Relaxed structures from a DFT study of SiGe (F-43m) with V on 6.25% of the Ge sites (1.5×10²¹ cm⁻³); ordered alloy, periodic array of neutral dopants, at the undoped r2SCAN lattice

They can include metastable forms, forms that only their symmetry keeps from distorting, and reference structures, such as a clean host or a free molecule. Many lattices were held, and may come from another functional.

A doped cell (Ge15VSi16, net moment 2.1 μB), relaxed in r2SCAN on the undoped crystal's lattice:
{"group": "I-43m", "cell": {"a": 11.094}, "sites": [["Ge", "6b", 0, 0, 0.5], ["Ge", "24g", 0.0008, 0.2509, 0.2509], ["Si", "8c", 0.127, 0.127, 0.127], ["Si", "24g", 0.1244, 0.1244, 0.6251], ["V", "2a", 0, 0, 0]]}
